Mg$_2$CdZn$_3$Te$_6$ (magnesium cadmium zinc telluride) [#156] by MACE-MPA-0 (machine-learned potential) → VRH shear modulus G 15.89 GPa, VRH-averaged elastic modulus E 42.07 GPa, C11 62.20 GPa, C12 31.84 GPa, C13 23.82 GPa, C33 75.16 GPa
CMo$_2$N$_2$Nb [#187] by PET-OMat-S (machine-learned potential) → VRH shear modulus G 213.3 GPa, VRH-averaged elastic modulus E 529.0 GPa, C11 604.2 GPa, C12 202.3 GPa, C13 170.6 GPa, C33 767.4 GPa
TaVC (tantalum vanadium carbide) [#156] by PET-OMat-S (machine-learned potential) → VRH shear modulus G 93.35 GPa, VRH-averaged elastic modulus E 245.5 GPa, C11 406.1 GPa, C12 127.2 GPa, C13 131.1 GPa, C33 397.0 GPa
InC (indium carbide) [#225] by PET-OMAD-S (machine-learned potential) → VRH shear modulus G 81.95 GPa, VRH-averaged elastic modulus E 208.5 GPa, C11 259.2 GPa, C12 99.40 GPa, C44 83.36 GPa, Hill-averaged Poisson ratio 0.272
rock-salt SrTe [Fm-3m] by GGA-PBEsol → VRH shear modulus G 21.77 GPa, VRH-averaged elastic modulus E 54.27 GPa, C11 86.25 GPa, C12 10.37 GPa, C44 14.75 GPa
SrTiO$_3$ (strontium titanium oxide) [#221], using the SrHfO$_3$ cell parameters by PET-MAD-S 1.6+D3(BJ) (machine-learned potential) → VRH shear modulus G 76.78 GPa, VRH-averaged elastic modulus E 179.0 GPa, C11 167.4 GPa, C12 50.15 GPa, C44 91.95 GPa, Hill-averaged Poisson ratio 0.166 [measured: unstrained SrTiO3 (Pm-3m): shear modulus 112.8 GPa (pulse-echo ultrasonics at ambient conditions), Young's modulus 267 GPa, C11 318.1 GPa (single crystal, 293 K, ultrasonic), Poisson's ratio 0.232 (bulk); unstrained SrTiO3 (cubic, Pm-3m): C12 102.7 GPa (single crystal, 298 K), C44 123 GPa (single crystal)]
TaAs (tantalum arsenide) [#109] by GGA-PBE → VRH shear modulus G 91.82 GPa, VRH-averaged elastic modulus E 234.5 GPa, C11 283.7 GPa, C12 152.2 GPa, C13 121.1 GPa, C33 235.7 GPa
SrAl$_2$SnO$_6$ (strontium aluminum tin oxide) [#123] by rigid-ion Morse (force field) → VRH shear modulus G 72.53 GPa, VRH-averaged elastic modulus E 193.7 GPa, C11 238.9 GPa, C12 206.3 GPa, C13 137.7 GPa, C33 320.4 GPa
ScCdSi (scandium cadmium silicide) [#187] by PET-OMat-S (machine-learned potential) → VRH shear modulus G 23.92 GPa, VRH-averaged elastic modulus E 64.59 GPa, C11 98.85 GPa, C12 76.59 GPa, C13 53.35 GPa, C33 90.19 GPa
CdSeSnTe [#156] by PET-OMat-S (machine-learned potential) → VRH shear modulus G 8.15 GPa, VRH-averaged elastic modulus E 22.22 GPa, C11 48.10 GPa, C12 39.36 GPa, C13 13.44 GPa, C33 32.20 GPa
B$_2$NP [#160] by GGA-PBEsol → VRH shear modulus G 184.2 GPa, VRH-averaged elastic modulus E 433.1 GPa, C11 437.6 GPa, C12 100.6 GPa, C13 82.87 GPa, C33 612.5 GPa
cubic BaO$_3$Zr by r²SCAN → VRH shear modulus G 100.8 GPa, VRH-averaged elastic modulus E 250.8 GPa, C11 321.1 GPa, C12 84.33 GPa, C44 90.48 GPa [measured: shear modulus 103 GPa (cubic perovskite), Young's modulus 240.5 GPa (polycrystal, 96% dense, 298 K)]
Al$_2$AsInN$_2$ [#156] by PET-OMat-S (machine-learned potential) → VRH shear modulus G 24.29 GPa, VRH-averaged elastic modulus E 67.13 GPa, C11 206.3 GPa, C12 89.76 GPa, C13 15.31 GPa, C33 206.4 GPa
ordered AlP$_{0.8}$As$_{0.2}$ [#82] by PET-OMAD-S (machine-learned potential) → VRH shear modulus G 41.21 GPa, VRH-averaged elastic modulus E 105.4 GPa, C11 125.3 GPa, C12 51.32 GPa, C13 60.98 GPa, C33 116.2 GPa
CdZnBr2I2 [Pmm2] by PBE+D3(BJ) → VRH shear modulus G 6.91 GPa, VRH-averaged elastic modulus E 17.98 GPa, Hill-averaged Poisson ratio 0.302
GeSbScTe$_4$ [#67] by SevenNet-0 (machine-learned potential) → VRH shear modulus G 20.18 GPa, VRH-averaged elastic modulus E 51.64 GPa, highest Γ-point phonon frequency of the simulation cell 150.5 cm⁻¹, energy relative to the I$\bar{4}$m2 ordering -13.96 meV atom⁻¹, Hill-averaged Poisson ratio 0.279, longitudinal wave velocity of the polycrystalline aggregate 3.385 km/s